1. KBiO2 (R-3m): PBE0@PBE theoretical band gap 2.6 eV
2. BaSrHfSnO6 (P42/mmc): PBE0@PBE theoretical band gap 6.0 eV
3. ZrTeSe (P3m1): optB88-vdW theoretical band gap 0.0 eV
4. SnCdO2 (P21/m), on the lattice of SnZnO2: PBE0@PBE theoretical band gap 1.3 eV
5. Ti3Pt3Ge2Si (P3m1), +1% biaxial strain in the (0001) plane: PBE+SOC theoretical band gap 0.6 eV
6. Nb2O5 (Pmm2): DFT (PBEsol) theoretical band gap 1.4 eV [observed: Nb2O5 (phase not stated): band gap = 3.4 eV (approximate)]
7. A15 Nb3Si (Pm-3n), on the lattice of Nb3Ge: WC theoretical band gap 0.0 eV [observed: unstrained Nb3Si (Pm-3n): band gap = 0 eV (a metal, no gap)]
8. orthorhombic MgSiN2 (Pna21): PBE+D3 theoretical band gap 4.2 eV [observed: band gap = 5.6 eV (wurtzite-type superstructure, orthorhombic, powder, X-ray absorption and emission spectroscopy)]